Simulation summary

GeBiTe$_2$ [C2/m] | DFT-PBEsol | DOS within ~0.4 eV of E$_F$: 0.458 states/eV per atom | total energy with respect to the R$\bar{3}$m-ordered phase: 23.84 meV/atom
W$_2$Mo$_5$ [C2/m], uniaxially strained by -1.5% along [001], zero transverse strain | DFT (LDA) | calculated bandgap energy: 0.00 eV
Sc$_2$CS [R3m] | DFT (LDA) | lowest Γ-point phonon frequency excluding acoustic modes (imaginary reported as negative): 12.53 cm-1
Mo2S2SeTe [P3m1], -1% uniaxial strain along [0001] | PET-MAD-S 1.6+D3(BJ) (machine-learned potential) | lowest Γ-point phonon frequency excluding acoustic modes (imaginary reported as negative): 30.32 cm-1
Bi3Sb3SeS2Te6, sheet, +1.6% biaxial strain in its plane | DFT (LDA) | calculated lowest direct band-gap energy E$_{dir}$: 0.853 eV
PbGeF$_8$ [C2/m] | PBE+D3(BJ) (remark: without LO-TO splitting) | top zone-centre optical mode: 742 cm-1
Pb$_2$TeSe$_5$ [C2/c] | MACE-MPA-0 (machine-learned potential) | bulk modulus B$_0$: 30 GPa
Y$_2$Fe$_5$Ni$_5$ [Amm2], +3% biaxial (001) strain at constant perpendicular cell length | DFT-PBE | DOS within ~0.4 eV of E$_F$: 0.995 states/eV per atom | spin polarisation of the electronic states near the Fermi level: -55.60 % | maximum spin magnetic moment on a single atom: 2.578 Bohr magnetons | mean in-plane stress σ$_∥$ (positive = tensile): 7.983 GPa
CdGa2Te4 [I-4], on the lattice of CdIn2Te4 | DFT-PBE (remark: without LO-TO splitting) | top zone-centre optical mode: 184 cm-1; vs expt.: unstrained CdGa2Te4 (I-4): highest zone-centre phonon = 234 cm⁻¹ (Raman scattering)
Ga$_2$AlP$_2$As [P3m1] | DFT-PBEsol | bulk modulus B$_0$: 80 GPa
ScZnInC$_2$ [P$\bar{4}$m2] | DFT-PBE | atomic volume: 15.6 Å³ per atom
W3MoGe3Si5 [P4mm] | PET-OMAD-S (machine-learned potential) | formation energy: -0.32 eV per atom
MgHgCl$_4$ [P$\bar{4}$m2], at 4 gigapascals | PBE+D3(BJ) | calculated density: 4.608 g/cc | ⟨d$_{NN}$⟩: 2.446 Å | minimum first-shell distance around Mg: 2.385 Å | distance from Mg to its farthest first-shell neighbor: 2.385 Å | ΔV/V$_0$: -18.65 %
SnMgSeTe [P3m1] | DFT-PBE (remark: without LO-TO splitting) | top zone-centre optical mode: 228 cm-1
CdZn$_3$SeTe$_3$ [P3m1], at 3 gigapascals | DFT (r2SCAN) | hole effective mass (harmonic mean over directions): 0.318 m_0
FeTe (iron(II) telluride), isolated sheet | MS2 | vacuum work function: 4.34 eV
Pb$_3$ZrTi$_2$O$_9$ [Pm] | MACE-MPA-0 (machine-learned potential) | polycrystalline shear modulus in the Voigt-Reuss-Hill approximation: 31.86 GPa | E$_{Hill}$: 82.34 GPa | Poisson's ratio (Voigt–Reuss–Hill average): 0.292 | aggregate compressional wave velocity V$_P$: 3.902 km/s | shear sound speed (polycrystalline): 2.114 km/s | Debye temperature Θ$_D$ from the average sound velocity: 286.1 K
collapsed tetragonal Ca122 [I4/mmm], -0.8% (110) biaxial strain | PET-OMat-S (machine-learned potential) | strain energy: 1.060 meV/atom | mean in-plane stress σ$_∥$ (positive = tensile): -1.325 GPa
FeCoPtNi [Pm] | PET-OMat-S (machine-learned potential) | bulk modulus B$_0$: 171 GPa
Hf$_3$S$_5$Te, isolated sheet, both in-plane lattice constants changed by +3% | DFT-PBE | electron affinity: 4.85 eV
Ti$_3$MoSi$_3$Ge [Pm], -3% uniaxial strain parallel to [100] | DFT (r2SCAN) | a-axis lattice constant: 4.327 Å | cell parameter along the b axis: 3.552 Å | lattice constant c: 7.570 Å | calculated density: 5.659 g/cc | ⟨d$_{NN}$⟩: 2.580 Å | minimum first-shell distance around Ge: 2.631 Å
CaCo$_4$O$_8$ [R$\bar{3}$m], +2% uniaxial strain parallel to [0001] | DFT-PBE | net spin moment: 0.16 μB/atom
Ge$_4$SSe$_3$ [Pm] | rev-vdW-DF2 | hole effective mass (harmonic mean over directions): 0.571 m_0
alpha-lithium aluminum hexahydride, +3% uniaxial strain parallel to [0001] | PBE+D3(BJ) | hole effective mass (harmonic mean over directions): 0.996 m_0